DFT results

| formula | space group | case | observed | method | volume [Å³ per atom] |
|---|---|---|---|---|---|
| L12 Co3Ta | - | - | volume 12.36 Å³/atom (diffraction) | GGA-PBEsol | 12 |
| Hf3Co3Ge2Si | P-6 | - | - | MACE-MPA-0 (machine-learned potential) | 15 |
| BiS4SbSn | I-4m2 | - | - | GGA-PBEsol | 25 |
| Ni2PdPtSi4 | Pm | uniaxial strain ε = +1.5% along [010] | - | PET-OMat-S (machine-learned potential) | 14 |